First-principles data

We ran DFT-PBE on LiAgClBr (P4/mmm) and found that its lattice constant a is 3.956 Å, its lattice constant c is 5.606 Å, its density is 4.356 g/cm³, its mean distance to the nearest neighbour is 2.797 Å, its shortest distance from Li to its first shell of neighbours is 2.797 Å and its longest distance from Li to its first shell of neighbours is 2.803 Å.
We ran SevenNet-l3i5 (machine-learned potential) on NaLaPd10 (P6/mmm) (remark: without LO-TO splitting) and found that its top optical phonon is 250 cm-1.
We ran rVV10 on ε-TaN (P6̄2m) (+3% isotropic strain within the (0001) plane) and found that its calculated band gap is 0.00 eV. Experiment gives unstrained TaN (ε, hexagonal, P-62m) a band gap of 0 eV (a metal, no gap).
We ran DFT-PBEsol on ScIn₃N₄ (P3m1) (-0.8% isotropic strain within the (0001) plane) and found that its strain normal to the (0001) plane is 0.785 %.
When VI₂ (P3̄m1) is calculated with r2SCANh, the largest spin moment on one atom is 2.684 μB.
We ran DFT-PBE on PtNi₃ (Pmmm) and found that its net moment is 0.56 μB/atom. Measurements on Ni0.75Pt0.25 (alloy) find a saturation moment per atom of 0.44 μB.
When YInN2 (Cm) (+1.2% biaxial strain in the (010) plane) is calculated with DFT-PBEsol, the mean electron mass is 0.16 m_e.
When Mo4SSe5Te2 (P3m1) is calculated with PBE+D3(BJ), the volume is 20.3 Å³/atom.
We ran rigid-ion Morse (force field) on cubic perovskite SrTiO₃ (+0.8% [111] uniaxial strain) and found that its volume is 12.1 Å³/atom. In experiments on unstrained SrTiO3 (Pm-3m), the volume is 11.85 Å³/atom (diffraction).
We ran mBJ on β-Y₂Si₂O₇ and found that its calculated band gap is 6.77 eV.
When PbFCl-type SrFBr (sheared by +5.4% between the [001] and [110] axes) is calculated with DFT-PBEsol, the lowest optical phonon at the zone centre (negative if imaginary) is 88.20 cm⁻¹, the mean electronic relative permittivity is 3.331 and the long-wavelength refractive index (mean over directions) is 1.825. As measured, unstrained SrFBr (P4/nmm) has a refractive index of 1.728 (powder, at 589 nm, in the basal plane, grain immersion in white light).
When PbSc2SnO6 (P4/mmm) is calculated with PET-OMat-S (machine-learned potential), the lowest optical phonon at the zone centre (negative if imaginary) is -187.8 cm⁻¹.
When chalcopyrite AgAlTe₂ (+0.75% isotropic strain within the (001) plane) is calculated with DFT-PBE, the calculated band gap is 1.01 eV. In the lab, unstrained AgAlTe2 (I-42d) shows a band gap of 2.27 eV (300 K, room-temperature measurement quoted from Tell et al.).
We ran PET-OMat-S (machine-learned potential) on Pd5RuGe3 (Amm2) and found that its energy of formation is -0.42 eV/atom.
When a freestanding sheet of InSbSeTe₂ is calculated with DFT-PBEsol, the calculated smallest direct gap is 0.654 eV.
When InGaZnO4 (R3m) (+2% biaxial strain in the (0001) plane, other dimensions held) is calculated with DFT-PBEsol, the mean distance to the nearest neighbour is 2.009 Å, the shortest distance from O to its first shell of neighbours is 1.954 Å and the longest distance from O to its first shell of neighbours is 2.226 Å.
We ran r2SCAN+D4 on InAlSb₂ (R3̄m) (remark: doubtful: it includes the strain energy of another functional's geometry) and found that its energy of formation is 0.00 eV/atom.
When a freestanding sheet of InGaSe₂ (+2.4% in-plane biaxial strain) is calculated with PET-OMat-S (machine-learned potential) (remark: without LO-TO splitting), the top optical phonon is 243 cm-1.
When Zr₂CoCu (Pm) (+0.75% [001] uniaxial strain) is calculated with DFT (LDA), the density of states within about 0.2 eV of the Fermi level is 0.902 states/eV per atom and the mean Fermi velocity is 2.294 10⁵ m/s.
We ran PET-OMAD-S (machine-learned potential) on β-cristobalite SiO₂ (I4̄2d) (+0.5% isotropic strain within the (001) plane) and found that its volume is 15.4 Å³/atom. In the lab, unstrained SiO2 (P3221) shows a volume of 12.58 Å³/atom (298 K, diffraction).
We ran HSE06@PBE on antifluorite K₂Se (Fm3̄m) and found that its calculated band gap is 3.02 eV.
When LaAlP₂ (P3m1) is calculated with PET-OMAD-S (machine-learned potential), the energy of formation is -0.61 eV/atom.
We ran DFT-PBEsol on InGaBN3 (Cm) and found that its mean distance from the Ga site to its 4 nearest neighbours is 1.939 Å.
When In₂Ga₄AlSb₇ (Imm2) is calculated with PBE+D3(BJ) (remark: doubtful: so small a gap may close between the k-points), the calculated band gap is 0.02 eV.